Computed values

Nb by HISS => volume per atom 17.8 Å³ per atom [observed: volume 18.56 Å³/atom (diffraction)]
AlBN2 (Pmm2), at 8 GPa by rev-vdW-DF2 => volume per atom 9.4 Å³ per atom
NaInHfF$_6$ (P312, No. 149), (10$\bar{1}$0) in-plane biaxial strain of +3% by WC => volume per atom 19.0 Å³ per atom
TiO2(B) (C2/m), +0.5% uniaxial strain along [100] by CHGNet 0.3.0 (machine-learned potential) => volume per atom 12.3 Å³ per atom [observed: unstrained TiO2 (P42/mnm): volume 10.39 Å³/atom (300 K, diffraction)]